r2SCAN+rVV10 predicts that SnMoN in P-1 has a volumetric mass density of 7.93 g/cc, an energy relative to the most stable decomposition products of 98 meV atom⁻¹, an atomisation energy per atom of 5.06 eV/atom and an electronic density of states at the Fermi level N(E<sub>F</sub>) of 0.35 per eV per atom.

r2SCAN+rVV10 gives Pb<sub>2</sub>TiVO<sub>6</sub> in I4mm a volumetric mass density of 7.85 g/cc, an energy relative to the most stable decomposition products of 8 meV atom⁻¹ and an atomisation energy per atom of 5.70 eV/atom.

r²SCAN gives Mn6Pd5Al7 in P-62m a calculated energy gap of 0.00 eV.

r2SCAN+rVV10 predicts that LuCuGe in P63mc (no spin) has an E<sub>f</sub> of -0.73 eV/atom.

r²SCAN gives Cu<sub>4</sub>Nb<sub>3</sub>WO<sub>12</sub> in R-3 a calculated energy gap of 0.00 eV.

r²SCAN predicts that Fe<sub>2</sub>Ga<sub>3</sub> in P-3m1 has an E<sub>f</sub> of -0.10 eV/atom.

r2SCAN+rVV10 gives Si<sub>2</sub>O<sub>3</sub>S in P2<sub>1</sub> an incompressibility of 27 GPa.

r2SCAN+rVV10 gives Fe<sub>2</sub>PdSb<sub>6</sub> in P2<sub>1</sub> a calculated energy gap of 0.00 eV.

r²SCAN predicts that FeCuGa(11-24) in P6<sub>3</sub>/mmc has a surface formation energy of 1.65 J m⁻².

r²SCAN predicts that PdHf<sub>2</sub>O<sub>6</sub> in Pca2<sub>1</sub> has a calculated energy gap of 0.73 eV.

G₀W₀@HSE06 with spin-orbit coupling predicts that In<sub>4</sub>GeSb<sub>2</sub>Te in I-42m has an E<sub>inv</sub> (G0W0, negative for inverted bands) of 0.24 eV, a classification margin from one-shot GW of 0.24 eV and a persistent inversion energy in the single-shot GW approximation of 0.24 eV.

r²SCAN gives SrZrO<sub>3</sub> in P2<sub>1</sub>/c an average volume per atom of 15.3 Å^3/atom. Measurements on SrZrO3 (Pnma) find a volume of 13.79 Å³/atom (diffraction).